Computed values

Calculations on NbFeSb in F-43m with r2SCAN yield a unit cell dimension a of 5.923 Å, a calculated density of 8.647 g/cm3 and a mean nearest-neighbor separation of 2.565 Å. When it is measured, a = 5.949 Å (polycrystal, 95.1% dense, X-ray diffraction). With r²SCAN+D3(BJ), we obtain for InGaSSe in R3m (under uniaxial strain of -1.5% in the [11-20] direction) a unit cell dimension a of 3.802 Å, a unit-cell edge length c of 24.39 Å, a calculated density of 4.868 g/cm3, a mean nearest-neighbor separation of 2.482 Å, a minimum first-shell distance around Ga of 2.462 Å and a maximum distance from Ga to its first-shell neighbors of 2.613 Å. With vdW-DF-cx, we obtain for PbRuSe4 in Cmmm a cell volume per atom of 27 Å3/atom. With HSE06@PBE, we obtain for monoclinic NaOH (under uniaxial strain of -3% in the [100] direction) a calculated bandgap energy of 4.5 eV. Calculations on OsSi in Pm-3m with PET-OMat-S (machine-learned potential) (remark: without LO-TO splitting) yield a highest-frequency Γ mode without LO–TO splitting of 222 cm^-1. With PBE, we obtain for Sc5InN6 in Cmmm ([100]–[001] shear strain: +3%) (remark: doubtful: the gap is so narrow that the bands may be inverted) an electron effective mass of 0.27 m₀. Calculations on GaB3N2P2 in Amm2 with PET-OMat-S (machine-learned potential) yield a formation enthalpy of -0.1 eV/atom. With PBEsol, we obtain for MgCd3S2Se2 in P3m1 (remark: doubtful) a total (electronic + ionic) dielectric constant of 9. With r²SCAN+rVV10, we obtain for InGaSeTe in P-6m2 (remark: doubtful: it includes the strain energy of another functional's geometry) a formation enthalpy of -0.5 eV/atom. With r2SCAN, we obtain for AuAg2Cd in Fm-3m an electronic density of states near the Fermi level (within about 0.2 eV) of 0.273 states/eV per atom and a Fermi-surface average of vF of 13.99 10⁵ m/s. With RPBE, we obtain for MgZn3GeO6 in R3m a cell volume per atom of 12 Å3/atom. Calculations on a sheet of CdSeMoO6 (+1% biaxial strain in its plane) with r2SCAN yield an EA of 5.1 eV.